Fe3C (Pnma), -2.4% biaxial strain in the (001) plane / GGA-PBEsol / longest Fe bond length in the first coordination shell 1.966 angstrom / strain component in the direction normal to (001) 2.679 %
NbScSr₂O₆ (Amm2) / GGA-PBEsol / theoretical E_gap 1.62 eV
Ta₂HfC₂Si (P3m1), +4.5% [0001]/[11̄00] shear strain / rev-vdW-DF2 / density of electronic states g(E) within roughly 0.2 eV on either side of the Fermi level 0.405 states/eV per atom
T2-Al₂MgC₂, biaxial ε_∥ = -1.2%, (0001) plane / MACE-MPA-0+D3(BJ) (machine-learned potential) / mean atomic volume 11.1 Å3/atom; vs measured: unstrained Al2MgC2 (P-3m1): volume = 11.49 Å³/atom (298 K, diffraction)
hexagonal close-packed Os / SCAN / mean Fermi speed 8.418 10⁵ m/s
Hf3Zr2S10 (P-3m1) / vdW-DF / effective mass of electrons 0.70 m₀
NiFeW₄B₄ (C2/m) / r²SCAN (remark: doubtful: it includes the strain energy of another functional's geometry) / formation enthalpy -0.39 eV/atom
ordered Ge₀.₇₅Si₀.₂₅ (P6̄m2), uniaxially strained by +1.5% along [0001] / GGA-PBEsol / mean atomic volume 22.4 Å3/atom
Al₅CuNiPt₂ (P3m1), under 3 GPa / GGA-PBE / density of electronic states g(E) within roughly 0.2 eV on either side of the Fermi level 0.513 states/eV per atom
Co3Al4 (C2/m) / GGA-PBE / density of electronic states g(E) within roughly 0.2 eV on either side of the Fermi level 0.930 states/eV per atom
CuPt-ordered In₀.₅Ga₀.₅P / LDA / Debye temperature from elastic constants 353.4 K
PbSiBi₂ (P3m1) / GGA-PBEsol / density of electronic states g(E) within roughly 0.2 eV on either side of the Fermi level 0.282 states/eV per atom / mean Fermi speed 6.593 10⁵ m/s